Simulation summary

Mg₂Rh₉Zn (P4/mmm) by r2SCAN+D3(BJ) -> density of states within about 0.4 eV of the Fermi energy 1.033 states/eV per atom
NbWS₃Te (Pm), neutral vacant S site (Va_S) (site 3 of 3), supercell of 36 atoms by rVV10 -> density of states within about 0.4 eV of the Fermi energy 0.521 states/eV per atom
MoRh₃Zn₂ (P4/mmm) by DFT (LDA) -> density of states within about 0.2 eV of the Fermi energy 0.629 states/eV per atom
SnAu₂F₈ (P1̄), two-dimensional crystal, 2 layers thick by HISS -> m_e* 2.57 m0
MgIrZn₂ (I4/mmm), (100) face, slab thickness = 5.7 Å by DFT-r2SCAN -> calculated E_g 0.00 eV
HfRhAs (P6̄2m), (101̄0) face, slab thickness = 17.2 Å by DFT-HSE06 -> calculated E_g 0.00 eV
CuAu₅Sn₄ (I4), (110) face, slab thickness = 5.9 Å by DFT-HSE06 (remark: doubtful: it includes the strain energy of another functional's geometry) -> surface energy per unit area 0.44 J m-2
1T-PtS₂, Pt-site Sc (Sc_Pt), 1/9 substitution by DFT-HSE06 -> calculated largest gap near E_F 1.223 eV, calculated E_gap (HOMO-LUMO) 0.000 eV; vs lab value: undoped PtS2 (P-3m1): band gap = 0.7 eV (powder, quoted from Hulliger)